[r2SCAN] calcium chloride iodide (CaICl) [P3̄m1]: magnetic moment = 0.00 Bohr magnetons per atom
[r2SCAN] Ta2Mo2BP [P-6]: magnetic moment = 0.00 Bohr magnetons per atom
[r2SCAN+rVV10] Li₂MnO₂ [P1]: volume per atom = 10.1 Å³ per atom [observed: Li2MnO2 (P-3m1): volume = 9.38 Å³/atom (diffraction)]
[HSE06] Hg₃Se₂Cl₂ [I2₁3]: calculated direct gap E_g^dir = 2.96 eV [observed: band gap = 3.2 eV (diffuse reflectance)]
[r2SCAN] KCo₄Se₄ [Cmmm]: largest atom-resolved magnetic moment = 2.12 μ_B, μ_0M = 0.00 T, abs((N_↑ − N_↓)/(N_↑ + N_↓)) at E_F = 0.0 %, energy change from FM to the most stable non-FM ordering = -17 meV per magnetic atom
[r2SCAN+U+rVV10] TlMoCl₆ [R3]: enthalpy of formation = -1.09 eV atom⁻¹
[r2SCAN+U+rVV10] BaVCl3 [P21/m]: mass density = 3.89 g/cc, signed distance to the hull of all other phases (positive above) = 321 meV atom⁻¹
[r2SCAN+U] CoHfF₆ [P312]: volume per atom = 13.4 Å³ per atom
[optB86b-vdW] SnIr₄Te₇ [R3]: enthalpy of formation = -0.26 eV atom⁻¹
[r2SCAN] NiCuSb₂ [P3̄m1]: volume per atom = 18.3 Å³ per atom [observed: volume = 18.26 Å³/atom (diffraction)]
[r2SCAN] EuGa2H8 [P-1]: volume per atom = 11.3 Å³ per atom
[r2SCAN+U] VTcCl₆ [P1̄]: volume per atom = 23.9 Å³ per atom
[PBE] Mn₂Be₃Si [P6₃/mmc]: mass density = 4.82 g/cc, signed distance to the hull of all other phases (positive above) = 7 meV atom⁻¹, cohesion energy = 4.21 eV atom⁻¹, DOS(E_F) = 0.39 per eV per atom
[r2SCAN] LuYF₆ [P3̄]: mass density = 6.05 g/cc, signed distance to the hull of all other phases (positive above) = 17 meV atom⁻¹, cohesion energy = 6.14 eV atom⁻¹
[r2SCAN] W₃Tc [Pm3̄n]: mass density = 17.23 g/cc, signed distance to the hull of all other phases (positive above) = 62 meV atom⁻¹, cohesion energy = 7.48 eV atom⁻¹, DOS(E_F) = 0.87 per eV per atom
[r2SCAN] GdIrSn [P6̄2m]: magnetic moment = 2.43 Bohr magnetons per atom